Calculations on TlInSe2O6F2 (space group Pm) with r2SCAN meta-GGA yield a formation energy from the elements of -1.3 eV/atom.
With revTPSS, we obtain for OsLaSi3 (space group I4mm) a formation energy from the elements of -0.7 eV/atom.
With r²SCAN+rVV10, we obtain for Mn4InAl (space group Cmmm) (remark: doubtful: the reference from which the result counts may be unsound) a formation energy from the elements of 0.3 eV/atom.
With r2SCAN meta-GGA, we obtain for InZnNi2Pt2Sc2 (space group P-4m2) a formation energy from the elements of -0.7 eV/atom.
With DFT-LDA, we obtain for Mg2SrCs2S4 (space group C2/m) (remark: doubtful: it includes the strain energy of another functional's geometry) a formation energy from the elements of -1.6 eV/atom.
Calculations on stannite GaZn2CuSe4 with DFT-LDA (remark: doubtful: it includes the strain energy of another functional's geometry) yield a formation energy from the elements of -0.5 eV/atom.
Calculations on Ga2MgGeN4 (space group I-42m) with PET-OMat-S (machine-learned potential) yield a formation energy from the elements of -0.6 eV/atom.
With r2SCAN meta-GGA, we obtain for CuRhHf2 (space group P4/mmm) a formation energy from the elements of -0.5 eV/atom.
Calculations on Sn2AuCa3 (space group P4/mmm) with r²SCAN+SOC yield a formation energy from the elements of -0.7 eV/atom.
Calculations on CsKRbIrH6 (space group F-43m) with RPA@r²SCAN yield a formation energy from the elements of -0.4 eV/atom.
With r²SCAN+SOC, we obtain for Cd2Zn3S3Te2 (space group Cm) (remark: doubtful: it includes the strain energy of another functional's geometry) a formation energy from the elements of -0.7 eV/atom.
Calculations on Co2TiAl (space group P4/mmm) with DFT (PBEsol) yield a formation energy from the elements of -0.6 eV/atom. Experimentally, Co2TiAl (Fm-3m) has a formation enthalpy of -220 kJ/mol, or -0.57 eV/atom (powder, 298 K, high-temperature direct synthesis calorimetry).